Simulation summary

Formula & Symmetry & System & Functional & Remark & Result & expt. \\
\hline
AlBAs2 & R3m & - & HISS & - & computed smallest direct gap 1.743 eV & - \\
ZrNbCGe & P-3m1, no. 164 & - & rev-vdW-DF2 & - & density of states within about 0.2 eV of the Fermi level 0.379 states/eV per atom & - \\
Na2HgSnSe4 (100) surface & I-4, no. 82 & 10.1 Å thick & AM05 & - & ionization potential 5.17 eV & - \\
InGa7As8 & Pm, no. 6 & - & optPBE-vdW & - & computed gap between filled and empty levels 0.127 eV & - \\
Ca3ScNSb2 & Immm, no. 71 & - & r²SCAN & - & lattice constant a 4.514 Å; lattice constant b 4.722 Å; lattice constant c 16.02 Å; density 4.113 g/cm³; mean distance to the nearest neighbour 2.617 Å; mean distance from Sb to its 9 nearest neighbours 3.238 Å & - \\
Cd2Zn3S4Se (100) surface & Imm2, no. 44 & 7.9 Å thick & r²SCAN & - & electron affinity 3.81 eV & - \\
Hf2GaC & R-3m & (11-20) surface, 8.1 Å film & GGA-PBEsol & - & density of states within about 0.2 eV of the Fermi level 0.581 states/eV per atom & - \\
SrNiSi2 & R3m & neutral H interstitial, 32-atom cell, from the pure elements & PET-MAD-S 1.6 (machine-learned potential) & - & formation energy -0.05 eV & - \\
Rh2In2Sn (10-10) surface & P-3m1, no. 164 & 3.8 Å thick & HISS+SOC & - & work function 4.25 eV & - \\
GeSe & R-3m, no. 166 & sheet, 1 layer thick & TPSS & doubtful & electron affinity 3.30 eV & GeSe (Pnma): electron affinity = 4.27 eV (ionisation energy less the band gap) \\
BaRuIrAs2 & I-4m2, no. 119 & - & HSE & - & computed band gap 0.00 eV & - \\
NiAgCu5 & I4mm & neutral Cu-on-Ag antisite, 35-atom cell, from the pure elements & GGA-PBEsol & - & formation energy -0.23 eV & - \\
IrCo2Ga (110) surface & F-43m, no. 216 & 6.2 Å thick & GGA-PBEsol & - & work function 5.00 eV & - \\
SrY2F8 (001) surface & C2, no. 5 & 15.4 Å thick & HSE & - & computed smallest direct gap 8.394 eV & - \\
InAlPSb & P21/m & - & GGA-PBEsol & - & density of states within about 0.4 eV of the Fermi level 0.333 states/eV per atom & - \\
Rh3Zn2Al & Cmmm & (010) surface, 6.3 Å film & EV93 & - & work function 4.27 eV & - \\
Pd2AuSi4 & R-3m, no. 166 & substitutional Al on the Si site (Al_Si) (7-fold site), substitution level 1/28 & GGA-PBEsol & - & density of states within about 0.4 eV of the Fermi level 0.314 states/eV per atom & - \\
SrHfPt (100) surface & P4/nmm, no. 129 & 9.3 Å thick & r2SCAN+SOC & doubtful: it includes the strain energy of another functional's geometry & surface energy 1.21 J/m2 & - \\
InSn3 (11-20) surface & P-6m2, no. 187 & 9.9 Å thick & GGA-PBEsol & - & work function 4.04 eV & - \\
CaSiN2 & Pna2_1, no. 33 & substitutional Ge on the N site (Ge_N) (site 2 of 2), substitution level 1/16 & TASK & - & net spin moment of the cell 1 μB; largest spin moment on one atom 0.358 μB & - \\
Sn2PtSe6 & R-3, no. 148 & sheet, 2 layers thick & HSEsol & - & ionization potential 6.55 eV & - \\
TmAu2 (001) surface & I4/mmm, no. 139 & 9.0 Å thick & GGA-PBEsol & - & computed band gap 0.00 eV & - \\
TiMo2Si5Ge & C2, no. 5 & - & HSE & - & density of states within about 0.4 eV of the Fermi level 0.232 states/eV per atom; energy of mixing from TiMo2Ge6 and TiMo2Si6 in the C222 structure 14.80 meV/atom & - \\
InGaAs2 & I-42d, no. 122 & - & r²SCAN & - & lattice constant a 5.899 Å; lattice constant c 11.70 Å & - \\
Ti4CoSn (101) surface & P4/mcc, no. 124 & 8.0 Å thick & HSE & - & computed band gap 0.00 eV & - \\
La3Pt4 & R-3 & Pd substituting for Pt (site 2 of 3), 1 in 16 & MACE-MPA-0 (machine-learned potential) & - & substitution energy 0.40 eV & - \\
Ga12Al6O2N13As3 & P31m, no. 157 & middle one of the dopant pairs & DFT-LDA & - & density of states within about 0.4 eV of the Fermi level 0.116 states/eV per atom & - \\
Y4AsSe3 & I4/mmm, no. 139 & substitutional Bi on the Y site (Bi_Y) (next to 2 As and 4 Se), substitution level 1/16 & HSE & doubtful: it includes the strain energy of another functional's geometry & substitution energy 4.36 eV & - \\
SrRuFeGe2 & I-4m2, no. 119 & - & HSE & - & computed band gap 0.00 eV & - \\
VPd11 (010) surface & Cmmm, no. 65 & 5.8 Å thick & MEAM (force field) & - & surface energy 1.76 J/m2 & - \\
Ni7Si & Fm-3m & Ge substituting for Si, 1 in 4 & r²SCAN & doubtful & substitution energy 0.75 eV & - \\
Ti2MnIr2NiAl2 & P-4m2, no. 115 & - & GGA-PBEsol & - & density of states within about 0.4 eV of the Fermi level 0.479 states/eV per atom & - \\